DFT results

According to MACE-MPA-0+D3(BJ) (machine-learned potential), SnGe$_{2}$SiO$_{8}$ (space group P$\bar{1}$) has an atomic volume of 10 Å3/atom.

At the DFT (PBEsol) level, the (0001) surface of HfC (space group P63/mmc) (11.6 Å film) shows an ionization energy of 4.1 eV.

According to r2SCAN+D3(BJ), the (010) surface of monoclinic NaOH (space group P21/m) (5.1 Å film) has an ionization energy of 4.4 eV.

At the DFT (PBE) level, Zr$_{2}$CSe (space group R$\bar{3}$m) (remark: doubtful: it includes the strain energy of another functional's geometry) shows a heat of formation of -1.2 eV/atom.

At the MACE-MPA-0+D3(BJ) (machine-learned potential) level, germanium dioxide (space group P6$_{3}$/mmc) shows an atomic volume of 21 Å3/atom. When GeO2 (P42/mnm) is measured, the volume is 9.26 Å³/atom (diffraction).

At the optB88-vdW level, a (10$\bar{1}$1)-oriented surface of hcp rhodium (6.2 Å film) shows a D(E) averaged from about 0.2 eV below to about 0.2 eV above E$_{F}$ of 1.788 states/eV per atom.

At the DFT (PBEsol) level, BaSr2Si6N2O12 (space group P-3) shows an atomic volume of 13 Å3/atom.

At the DFT (PBEsol) level, Li$_{4}$NF (space group I4$_{1}$/a) shows a lattice constant a of 4.832 Å, a cell parameter along the c axis of 9.838 Å, a calculated density of 1.757 g/cm³, a mean NN distance of 1.919 Å and a min. internuclear distance of 1.901 Å.

At the LAK level, a (10$\bar{1}$0)-oriented surface of wurtzite magnesium sulfide (3.5 Å film) shows a γ$_{surf}$ of 0.5 J/m².

According to PBE+D3(BJ), a sheet of 6H-CdI2 (space group P-3m1) (1 layer) has a mean NN distance of 3.002 Å, a height difference Δz between the highest and lowest atoms of 3.475 Å and a lattice constant a of 4.241 Å.

According to DFT (PBEsol), a Ge-on-Ga substitution (6-fold site) in Ga$_{3}$Te$_{4}$ (space group I4$_{1}$/amd) (1 in 12) has a lattice constant a of 8.260 Å, a cell parameter along the c axis of 11.61 Å, an average nearest-neighbor distance at the 6-coordinate dopant site of 2.891 Å and a lattice volume change on a per-atom basis of 0.465 %.

At the DFT (PBE) level, the (100) surface of MnP-type NiSi (space group Pnma) (7.7 Å film) shows a WF of 4.8 eV. Experiment gives NiSi (Pnma) a work function of 4.7 eV.